Compound	Symmetry	Case	Theory	Remark	Result	expt.
dhcp Pd	P63/mmc	-	PET-OMAD-S (machine-learned potential)	-	average volume per atom 14.6 Å³/atom	Pd (Fm-3m): volume = 14.71 Å³/atom (diffraction)
copper silicide Cu<sub>3</sub>Si	P2/m	lattice fixed to that of Pt<sub>3</sub>Si	HSE06 hybrid DFT	-	calculated electronic band gap 0.00 eV	-
Sn2Pb2SSe2Te	Pmm2	-	HSE06 hybrid DFT	-	formation energy from the elements -0.43 eV per atom	-
calcium magnesium telluride Ca<sub>4</sub>MgTe<sub>5</sub>	Immm	biaxially strained by +1% in the (001) plane	HSE06 hybrid DFT	-	calculated electronic band gap 2.42 eV	-
intermetallic SrMgAu<sub>2</sub>Sn<sub>2</sub>	P-3m1	-	DFT (PBEsol)	-	B<sub>0</sub> 63 GPa	-
lead aluminum niobium oxide Pb<sub>2</sub>AlNbO<sub>6</sub>	I4/m	-	optPBE-vdW	doubtful	harmonic average of the effective mass of holes over crystal directions 0.470 m_0	-
D019 WCo<sub>3</sub>	P6<sub>3</sub>/mmc	biaxially strained by -2% in the (0001) plane	HSE06 hybrid DFT	-	calculated electronic band gap 0.00 eV	-
Na<sub>2</sub>Al<sub>2</sub>SSe<sub>3</sub>	C2	-	r2SCAN meta-GGA	-	static dielectric constant ε<sub>0</sub> 7.5	-
intermetallic ZrScAg<sub>2</sub>Ga<sub>2</sub>	C2/m	-	HSE06 hybrid DFT	-	calculated electronic band gap 0.00 eV	-
intermetallic RuNi<sub>3</sub>Al<sub>4</sub>	P4/mmm	-	DFT (PBEsol)	-	average DOS within approximately ±0.2 eV of the Fermi level 0.503 states/eV per atom; shear modulus (VRH average) 78.80 GPa; Young's modulus (Voigt–Reuss–Hill average) 206.5 GPa; C11 243.2 GPa; C12 138.4 GPa; C13 161.0 GPa	-
TiZrGe	I4/mmm	on the lattice of TiVGe	HSE06 hybrid DFT	-	average DOS within approximately ±0.2 eV of the Fermi level 0.367 states/eV per atom	-
La<sub>2</sub>Y<sub>2</sub>O<sub>4</sub>TeSe	Amm2	-	TM	-	average volume per atom 19.7 Å³/atom	-
CrB-type YGe	Cmcm	+0.8% biaxial strain in the (001) plane	r2SCAN meta-GGA	-	length of lattice vector a 4.314 Å; length of lattice vector b 10.82 Å; unit-cell parameter c 3.939 Å; crystal density 5.835 g/cc; mean nearest-neighbour distance 2.833 Å; distance from germanium to the closest atom in its first coordination shell 2.686 Å	YGe (Cmcm): a = 4.262, b = 10.694, c = 3.941 Å (powder, diffraction, on the paper's own axes)
LuSbSe	I4/mmm	-	MACE-MPA-0 (machine-learned potential)	without LO-TO splitting	highest Γ-point phonon frequency 157 cm-1	-
LiCrBr4	I-4	-	AM05	-	average DOS within approximately ±0.4 eV of the Fermi level 0.500 states/eV per atom; maximum local spin moment 3.043 μ_B	-
Li<sub>2</sub>MgGeSe<sub>4</sub>	I-4	-	HSE06 hybrid DFT	-	formation energy from the elements -1.04 eV per atom	-